crystal & space group & system & method & remark & calculated E_gap [eV] & measured \\
\hline
AgCoS2 & R-3m & - & B3PW91 & - & 1.54 & - \\
InRuBa2O6 & Fm-3m & - & DFT (PBEsol) & not the ground state & 0.29 & - \\
wurtzite AlAs & - & - & RS-DDH & - & 2.32 & AlAs (cubic, F-43m): band gap = 2.16 eV (indirect) \\
ordered Cs1.5Na0.5WO4 & P-3m1 & - & MGGAC & - & 6.08 & - \\
ordered Mg0.2Hg0.8S0.2Te0.8 & I-4m2 & at 3 GPa & DFT (PBEsol) & - & 0.00 & - \\
ordered Al0.25In0.75P & P-43m & - & PBE0 & - & 2.71 & Al0.25In0.75P (alloy, P63mc): band gap = 2.05 eV (nanostructure, 300 K, cathodoluminescence) \\
2H delafossite AlAgO2 & - & +2.25% uniaxial strain along [1-100] & DD-RSH-CAM & - & 3.45 & unstrained AlAgO2 (Pna21): band gap = 2.95 eV (powder) \\
ZnBeMgTe3 & Imm2 & - & HSE06 hybrid DFT & - & 2.83 & - \\
LiHf4InC2 & P-6m2 & - & DFT (PBEsol) & - & 0.00 & - \\
Hf2Si & P6_3/mmc & - & HSE06 hybrid DFT & - & 0.00 & - \\
ordered Mg0.4Zn0.6S0.8Te0.2 & R3m & +1.5% biaxial strain in the (0001) plane, other dimensions held & HSE06 hybrid DFT & - & 1.17 & - \\
ordered Mg0.5Zn0.5BeSe1.5S0.5 & Cm & - & HSE06 hybrid DFT & - & 3.55 & - \\